Simulation summary

r2SCAN gives MgAlRhO4 [Imma] a formation energy from the elements of -2.35 eV atom⁻¹.
optB86b-vdW predicts that TiBr₂ [P6₃/mmc] has a formation energy from the elements of -1.18 eV atom⁻¹. In experiments on TiBr2 (P-3m1), the formation enthalpy is -402 kJ/mol (298 K).
r2SCAN predicts that Ca₃NiN [Cmcm] has a formation energy from the elements of -0.37 eV atom⁻¹.
r²SCAN+rVV10 predicts that RuRh3In4 [P4/mmm] has a formation energy from the elements of -0.44 eV atom⁻¹.
r²SCAN+rVV10 gives orthorhombic Cs₂CdI₄ [Pnma] (no spin) a formation energy from the elements of -1.34 eV atom⁻¹.
r2SCAN gives Sc₂Mg₆N [P3̄m1] a formation energy from the elements of -0.49 eV atom⁻¹.
r²SCAN+U gives Cu₃TiTa₃O₁₁ [P6₃22] a formation energy from the elements of -2.53 eV atom⁻¹.
r2SCAN predicts that TaNbGeSi₃ [P4mm] has a formation energy from the elements of -0.34 eV atom⁻¹.
HSE06 predicts that SrLaAlO₄ [I4mm] has a formation energy from the elements of -3.26 eV atom⁻¹.
r2SCAN predicts that NiMn₅N₅ [C2/m] has a formation energy from the elements of -0.49 eV atom⁻¹.
r²SCAN+rVV10 gives As₂O₂S [P1] a formation energy from the elements of -0.91 eV atom⁻¹.
r2SCAN gives Be₃Al₂Th₃O₁₂ [Ia3̄d] a formation energy from the elements of -3.44 eV atom⁻¹.
r2SCAN predicts that MoAl₃ [Immm] has a formation energy from the elements of -0.31 eV atom⁻¹.
r2SCAN gives Nb4MoBeSi2 [I4/mcm] a formation energy from the elements of -0.51 eV atom⁻¹.
r2SCAN gives Lu3Sc4MgIr8 [P4/mmm] a formation energy from the elements of -0.99 eV atom⁻¹.
r2SCAN predicts that LiSiAsO₅ [P321] has a formation energy from the elements of -2.08 eV atom⁻¹.
r2SCAN predicts that ZrWRe2N6 [C2] has a formation energy from the elements of -0.76 eV atom⁻¹.
r2SCAN gives NaVMo₂Se₆ [P6₃/mcm] a formation energy from the elements of -0.87 eV atom⁻¹.
r2SCAN predicts that RbPt₂Cd₃ [P6/mmm] has a formation energy from the elements of -0.30 eV atom⁻¹.
r²SCAN+rVV10 gives Sb₈O₈BrCl₃F₄ [Pm] a formation energy from the elements of -1.57 eV atom⁻¹.
r²SCAN+rVV10 predicts that PrNdTe₂ [P6₃mc] has a formation energy from the elements of -1.71 eV atom⁻¹.
r2SCAN gives Pb2TeS [Pmn21] a formation energy from the elements of -0.54 eV atom⁻¹.
PBEsol predicts that IrGaGe [P4mm] has a formation energy from the elements of -0.26 eV atom⁻¹.
r2SCAN gives InNb₄O₆ [P4/mmm] a formation energy from the elements of -2.21 eV atom⁻¹.
rev-vdW-DF2 predicts that tetragonal BaO₂ [I4/mmm] has a formation energy from the elements of -2.09 eV atom⁻¹. Measurements on BaO2 (I4/mmm) find a formation enthalpy of -634.2 kJ/mol (298 K, Kubaschewski thermochemical tables).
r2SCAN predicts that Y₃SnSe₂ [C2/c] has a formation energy from the elements of -1.68 eV atom⁻¹.
PBEsol predicts that Pd₂AgHg [I4/mmm] has a formation energy from the elements of -0.19 eV atom⁻¹.
r2SCAN gives Hf₆Co₂₃ [Fm3̄m] a formation energy from the elements of -0.22 eV atom⁻¹.
r2SCAN predicts that Pt5SbSe3 [Pc] has a formation energy from the elements of -0.36 eV atom⁻¹.
r2SCAN gives K₆NaMg₇H₈F₁₃ [P4mm] a formation energy from the elements of -2.35 eV atom⁻¹.
r2SCAN predicts that VIrGe [F4̄3m] has a formation energy from the elements of -0.57 eV atom⁻¹.
r2SCAN predicts that MnCN2 [I-42d] has a formation energy from the elements of 0.16 eV atom⁻¹.